Computed values

HISS gives the (110) surface of Rb3RhH6 [Fm-3m] (12.2 Å film) an electron affinity of 1.26 eV. DFT-r2SCAN predicts that the point defect Pd(Ag) in AgCuAu2Sn2 [C2/m] (1/6 substitution) has a density of states within about 0.4 eV of the Fermi level of 0.312 states/eV per atom. DFT-PBEsol predicts that the point defect Ag(Ni)^{0} in Mg2NiAg [P4/mmm] (32-atom simulation cell, with respect to the elemental phases) has a defect formation energy of -0.08 eV. DFT-r2SCAN gives ZrGe [Cmcm] a density of states within about 0.4 eV of the Fermi level of 0.366 states/eV per atom. GW (G₀W₀@r2SCAN) predicts that the point defect Sc(Ta) in M-YTaO4 (1/4 substitution) has a calculated widest gap near the Fermi level of 4.128 eV and a calculated gap between filled and empty levels of 1.436 eV. In experiments on undoped YTaO4 (C2/c), the band gap is 5.0 eV (transmittance). r2SCAN+rVV10 gives the (10-10) surface of Y3Rh2NiIn3 [P-62m] (19.3 Å film) (remark: doubtful: it includes the strain energy of another functional's geometry) a surface energy of 1.64 J/m2. r2SCAN+rVV10 gives the point defect Ni(Ru) in Hf2MoRu [P4/mmm] (1/8 substitution) a density of states within about 0.4 eV of the Fermi level of 0.828 states/eV per atom. mBEEF predicts that the point defect Re(Sr) (9-fold site) in Ruddlesden–Popper Sr3Ti2O7 [I4/mmm] (1/12 substitution) has a net spin moment of the cell of 0.999 μB and a largest spin moment on one atom of 0.852 μB. DFT-r2SCAN gives the point defect V(C)^{0} in Ti4AuC2As [P-6m2] (32-atom host supercell) a density of states within about 0.4 eV of the Fermi level of 0.639 states/eV per atom. vdW-DF-cx gives Ag3Zn4Al4 [P-1] a density of states within about 0.4 eV of the Fermi level of 0.301 states/eV per atom. MS-PBEl gives a 2D sheet of SnSe2 [R-3m] (1-layer) an ionization energy of 6.07 eV. DFT-HSE06 predicts that the point defect Au(Pt) in MgLaPtGe2 [I-4m2] (1/5 substitution) has a density of states within about 0.4 eV of the Fermi level of 0.182 states/eV per atom.